SrCaAl$_{4}$Pt$_{2}$Pb$_{2}$ (Amm2, no. 38)
functional: HSE
incompressibility: 72 GPa

Al$_{5}$Ni (P4/mmm, no. 123)
functional: TPSS
density of electronic states g(E) within roughly 0.2 eV on either side of the Fermi level: 0.386 states/eV per atom

R-Nb$_{2}$O$_{5}$
functional: GGA-PBEsol
average volume per atom: 14 Å^3/atom
experimental value: volume = 14.64 Å³/atom (diffraction)

CaNiAg (Imma, no. 74)
functional: GGA-PBEsol
remark: without LO-TO splitting
maximum zone-center phonon frequency (no LO-TO splitting): 233 cm⁻¹

Ti$_{4}$AuCu (P4/mmm, no. 123), same cell size and shape as Ti$_{4}$NiCu
functional: OFR2
density of electronic states g(E) within roughly 0.2 eV on either side of the Fermi level: 0.554 states/eV per atom

MgLu$_{3}$O (Pm$\bar{3}$m, no. 221)
functional: HSE
calculated energy band gap: 0.0 eV

BaPdGe$_{3}$ (I4mm, no. 107), -1% uniaxial deformation along [110]
functional: r²SCAN
density of electronic states g(E) within roughly 0.2 eV on either side of the Fermi level: 0.382 states/eV per atom
elastic strain energy: 0.652 meV atom⁻¹
σ$_{uniaxial}$ (tensile > 0): -0.916 GPa

C2N2 (Pbca), at 3 GPa
functional: HSE06+D3
average volume per atom: 14 Å^3/atom

BaMgS$_{2}$O$_{8}$ (P$\bar{3}$m1, no. 164)
functional: MACE-MPA-0 (machine-learned potential)
remark: without LO-TO splitting
maximum zone-center phonon frequency (no LO-TO splitting): 1113 cm⁻¹

Fe$_{4}$Pt$_{4}$AlGa (P2/m, no. 10)
functional: MACE-MPA-0 (machine-learned potential)
incompressibility: 182 GPa

HfZrPb4 (P-1)
functional: GGA-PBEsol
density of electronic states g(E) within roughly 0.4 eV on either side of the Fermi level: 0.457 states/eV per atom
maximum zone-centre vibrational frequency of the computational cell: 157.4 cm⁻¹
mixing enthalpy with respect to Cmcm ZrPb$_{2}$ and Cmcm HfPb$_{2}$: 0.016 meV atom⁻¹

TaNbPd4 (Pmmm)
functional: PET-OMAD-S (machine-learned potential)
G$_{H}$: 80.93 GPa
E$_{VRH}$: 215.0 GPa
Hill-averaged Poisson ratio: 0.328
longitudinal sound speed in the polycrystalline material: 4.998 km/s
transverse acoustic velocity v$_{T}$ in polycrystalline form: 2.527 km/s
Debye temperature (elastic): 339.9 K